antifluorite K₂Se, -1.5% biaxial strain in the (001) plane by r²SCAN → average volume per atom 37.1 Å³ per atom [experiment: unstrained K2Se (Fm-3m): volume 37.69 Å³/atom (diffraction)]
ordered Ga₀.₅Al₀.₅P₀.₅Sb₀.₅ (#160) by PBEsol → elastic constant C13 33.34 GPa, elastic constant C33 133.8 GPa, elastic constant C44 31.92 GPa
BiSb₃S₆, two-dimensional (2D) nanosheet by HSE06 → electron affinity 4.90 eV
ordered Hf₁.₅Zr₁.₅O (#5) by PBE → density of states within about 0.2 eV of the Fermi energy 0.643 states/eV per atom
InAl₅N₆ (#156), -0.8% biaxial strain in the (0001) plane by PET-OMAD-S (machine-learned potential) → average volume per atom 11.1 Å³ per atom
B1 BaS by PET-OMat-S (machine-learned potential) (remark: without LO-TO splitting) → highest Γ-point phonon frequency 136 cm^-1 [experiment: highest zone-centre phonon 150 cm⁻¹ (infrared reflection TO mode)]
BiCrO₃ (#99) by TPSS (remark: not the ground state; doubtful: it includes the strain energy of another functional's geometry) → heat of formation -1.59 eV per atom
SrBiSbO6 (P312), at 10 GPa by PBEsol → hole effective mass (harmonic mean over directions) 3.014 mₑ
CdMg4O5 (I-4m2) by B3LYP → computed E_gap 3.75 eV
Ge4SSe2Te (Pm), +3% uniaxial strain along [010] by rev-vdW-DF2 → electron effective mass m* 0.21 mₑ
BiSbSe3, sheet by LDA (remark: doubtful) → IP 5.83 eV
KBa₂PCl₂ (#187) by TPSS → computed E_gap 1.64 eV